Crystal	Space group	Case	Functional	Remark	Result	lab value
Ba2YFe3O8	P4/mmm	-	HSE06 hybrid DFT	not the ground state	highest spin magnetic moment among all atomic sites 4.124 μB	ordered moment 3.49 μB (for Fe, 295 K, neutron powder diffraction)
Mn2CoAl	F-43m	-	r2SCAN meta-GGA	-	highest spin magnetic moment among all atomic sites 3.664 μB	-
LiMnSb	P4/nmm	-	mTASK	-	highest spin magnetic moment among all atomic sites 4.515 μB	-
VInF3(110)	C2/m	thickness t = 11.1 Å	DFT (PBEsol)	-	highest spin magnetic moment among all atomic sites 1.933 μB	-
K4RhO5	I4	Fe_Rh defect, 1 in every 4 substituted	DFT (PBEsol)	-	highest spin magnetic moment among all atomic sites 2.053 μB	-
VMn3Te8	-	atomically thin sheet	r2SCAN+rVV10	doubtful: the moment doesn't fit the electron count, so bands are partly filled on this k-mesh	highest spin magnetic moment among all atomic sites 3.642 μB	-
K6Fe2O5	Cm	-	PBEsol+SOC	-	highest spin magnetic moment among all atomic sites 3.236 μB; maximum absolute site-resolved orbital moment m_orb 0.054 μB	-
TiMnPtAl(110)	F-43m	thickness t = 8.5 Å	r2SCAN meta-GGA	-	highest spin magnetic moment among all atomic sites 4.222 μB	-
alpha-CuP2O4H4	-	-	PBEsol+D3(BJ)+U	-	highest spin magnetic moment among all atomic sites 0.739 μB	-
RbCl	R3m	S_Cl defect (site 2 of 2), x_S = 7.14%	rMGGAC	doubtful: differences from other cells or methods may come from unequal k-meshes, smearings or other settings	highest spin magnetic moment among all atomic sites 0.524 μB	-
CrSnO4(100)	I-4m2	thickness t = 5.7 Å	HSE06 hybrid DFT	-	highest spin magnetic moment among all atomic sites 2.155 μB	-
Hf4S2Se5Te	Pm	V_Te× defect, 48 atoms per supercell	DFT (PBEsol)	-	highest spin magnetic moment among all atomic sites 0.000 μB	-
ZnVO3	Cmcm	-	HSE06 hybrid DFT	-	highest spin magnetic moment among all atomic sites 0.716 μB	-
Cd4FeOTe2Se2	C2	-	TPSS	-	highest spin magnetic moment among all atomic sites 3.259 μB	-
NiWO4	P2/c	-	TASK	not the ground state	highest spin magnetic moment among all atomic sites 1.672 μB	ordered moment 2.25 μB (single crystal, for Ni, single-crystal neutron diffraction)
BiCrS3	P-1	-	r2SCAN+rVV10	-	highest spin magnetic moment among all atomic sites 2.960 μB	-
RhCo3Al4	P4/mmm	H_i× defect, 32 atoms per supercell	SOGGA11	-	highest spin magnetic moment among all atomic sites 0.029 μB	-
Cr2InCl6(11-20)	P-31m	thickness t = 9.3 Å	HSE06 hybrid DFT	-	highest spin magnetic moment among all atomic sites 3.413 μB	-
VMnAl2(110)	F-43m	thickness t = 8.3 Å	HLE16	-	highest spin magnetic moment among all atomic sites 4.168 μB	-
Rb2NaCrF6(110)	Fm-3m	thickness t = 8.9 Å	r2SCAN+rVV10	-	highest spin magnetic moment among all atomic sites 2.540 μB	-
LaFeF6(001)	Fm-3m	thickness t = 4.3 Å	EV93	-	highest spin magnetic moment among all atomic sites 4.169 μB	-
Sc7NiCl12	R-3	-	r2SCAN meta-GGA	-	highest spin magnetic moment among all atomic sites 0.536 μB	-
LiCa2RuO6	P2_1/c	Li_Ru× defect, 40 atoms per supercell	r2SCAN meta-GGA	-	highest spin magnetic moment among all atomic sites 0.678 μB	-
BaCuCoF6(100)	C2	thickness t = 8.4 Å	DFT (PBEsol)	-	highest spin magnetic moment among all atomic sites 2.684 μB	-